## GdZnTl (P6<sub>3</sub>/mmc)
PBE+U results
largest local magnetic moment (spin contribution): 7.251 μ_B

## Ti<sub>4</sub>S<sub>6</sub>TeSe (Pm)
PBE+D3(BJ) results
mass per unit volume: 4.080 g/cm^3
mean nearest-neighbour (NN) spacing: 2.441 Å
lattice parameter a: 5.924 Å
unit-cell parameter b: 3.376 Å
c: 12.02 Å
cell angle beta (conventional cell): 91.87 °

## In<sub>3</sub>Al<sub>3</sub>Sb<sub>3</sub>PAs<sub>2</sub> (Cm), under 1.5 GPa
PBE0 results
theoretical minimum vertical band gap: 1.458 eV

## NbPBr (P-6m2), under biaxial strain of +1.5% in the (0001) plane
PBE+D3(BJ) results
ε<sub>⊥</sub> (normal to the (0001) plane): -0.963 %

## Al4As3Sb (R3m), at 8 GPa
GFN1-xTB (tight binding) results
wavenumber of the lowest-lying optical phonon at the Brillouin zone centre (negative if imaginary): -52.77 1/cm

## ordered Ge<sub>0.5</sub>Si<sub>0.5</sub>C (P3m1)
r²SCAN results
lattice parameter a: 3.149 Å
c: 16.25 Å
mass per unit volume: 4.450 g/cm^3
mean nearest-neighbour (NN) spacing: 1.882 Å

## Mo<sub>2</sub>V<sub>2</sub>S<sub>7</sub>Se (Pm), under uniaxial strain of -3% in the [001] direction
PBE+D3(BJ) results
lattice parameter a: 5.482 Å
unit-cell parameter b: 3.167 Å
c: 11.54 Å
mass per unit volume: 4.950 g/cm^3
mean nearest-neighbour (NN) spacing: 2.375 Å
min. V–1NN distance: 2.338 Å

## Ti<sub>2</sub>ZrSi<sub>2</sub> (I4/mmm)
MACE-MPA-0 (machine-learned potential) results
bulk modulus K: 134 GPa

## Hg2SeTe (P3m1), +3% uniaxial strain along [11-20]
SevenNet-0 (machine-learned potential) results
remark: without LO-TO splitting
maximum zone-center phonon frequency (no LO-TO splitting): 143 1/cm

## Mo<sub>3</sub>TlTe<sub>3</sub> (P6<sub>3</sub>/m)
PET-MAD-S 1.6 (machine-learned potential) results
mean atomic volume: 26.9 Å³ per atom
measured: volume = 25.20 Å³/atom (diffraction)

## CrN (I4/mmm)
PBE results
largest local magnetic moment (spin contribution): 2.092 μ_B
measured: CrN (orthorhombic, Pnma): ordered moment = 2.4 μB (for Cr)

## PtAu (P-6m2)
PBE results
enthalpy of formation: 0.05 eV/atom

## ordered InSb<sub>0.25</sub>As<sub>0.75</sub> (P-43m), under biaxial strain of +2% in the (001) plane
GFN1-xTB (tight binding) results
remark: without LO-TO splitting
maximum zone-center phonon frequency (no LO-TO splitting): 218 1/cm

## TiSiC<sub>2</sub> (P3m1)
r²SCAN results
remark: doubtful
reciprocal of the direction-averaged inverse hole effective mass: 0.751 mₑ

## spinel MnRh<sub>2</sub>O<sub>4</sub>
TPSS results
theoretical minimum vertical band gap: 0.910 eV

## ordered Hf<sub>0.5</sub>Zr<sub>0.5</sub> (P-6m2), under biaxial strain of +2% in the (0001) plane
PET-MAD-S 1.6 (machine-learned potential) results
strain energy per atom: 11.29 meV atom⁻¹
average of the two in-plane principal stresses (tension taken as positive): 3.812 GPa